Calculated properties

| compound | space group | system | theory | calculated band-gap energy [eV] | experiment |
|---|---|---|---|---|---|
| cubic ordered Cd₀.₂₅Zn₀.₇₅S | P4̄3m, No. 215 | - | HLE17 | 2.91 | Cd0.25Zn0.75S (alloy, P63mc): band gap 3.2 eV (film, optical absorption) |
| CaPd2AsP3 | Imm2 | +1.2% biaxial strain in the (001) plane | WC | 0.00 | - |
| SrSc2O4 | Ama2 | - | DFT-r2SCAN | 4.03 | - |
| monoclinic Cd₂HfO₄ | C2/m, No. 12 | - | MS-PBEl | 1.87 | - |
| tetragonal MoCu₄Al₃ | P4/mmm, No. 123 | - | r2SCAN+rVV10 | 0.00 | - |
| trigonal ordered Ge₀.₆₈₇₅Si₀.₃₁₂₅ | P3m1, No. 156 | - | DFT-r2SCAN | 0.34 | - |
| monoclinic GeSbTe₃ | P2₁/m, No. 11 | - | HSE12+SOC | 0.00 | - |
| CaTi2O5 | Pmmn | - | DFT-HSE06 | 4.81 | - |
| orthorhombic NiPd₅In₂Sn₄ | Immm, No. 71 | - | HISS | 0.00 | - |
| ZnSnF6 | Fm-3m | - | r2SCAN0 | 7.35 | - |
| tetragonal ordered BaSe₀.₈Te₀.₂ | I4/m, No. 87 | same cell size and shape as Sr₅Se₄Te | DFT-HSE06 | 2.22 | - |
| cubic Bi₁₂SnO₂₀ | I23, No. 197 | -1.2% uniaxial deformation along [111] | DFT-HSE06 | 3.62 | unstrained Bi12SnO20 (I23): band gap 2.86 eV (powder, 295 K, diffuse reflectance) |
| tetragonal AgPdAu₆ | I4/mmm, No. 139 | - | DFT-HSE06 | 0.00 | - |
| Ir2CdAl | Cmmm | - | WC | 0.00 | - |
| SrPtO3 | Cmcm | - | DD-r2SCANH | 2.82 | - |
| monoclinic ZnGeO₃ (zinc metagermanate) | C2/m, No. 12 | same cell size and shape as ZnSnO₃ | DFT-PBEsol | 0.61 | - |
| orthorhombic SbNO | I2₁2₁2₁, No. 24 | - | DFT-HSE06 | 2.47 | - |
| rhombohedral ordered Cd₀.₂Hg₀.₄Zn₀.₄Se | R3m, No. 160 | - | DFT-HSE06 | 0.80 | - |
| cubic dicalcium stannide | - | - | DFT-HSE06 | 1.06 | Ca2Sn (PbCl2 type, Pnma): band gap 0.9 eV |
| tetragonal ordered ZnSe₀.₈Te₀.₂ | I4̄m2, No. 119 | - | DFT-r2SCAN | 1.57 | - |
| trigonal Lu₂CuAl₃ | P3m1, No. 156 | - | HSEsol | 0.00 | - |
| tetragonal BaYIn₂ | P4/mmm, No. 123 | - | vdW-DF-cx | 0.00 | - |
| InAl2P3 | P3m1 | at 2 GPa | HSE03 | 1.70 | - |
| cubic CaCu | Pm3̄m, No. 221 | - | DFT-HSE06 | 0.00 | - |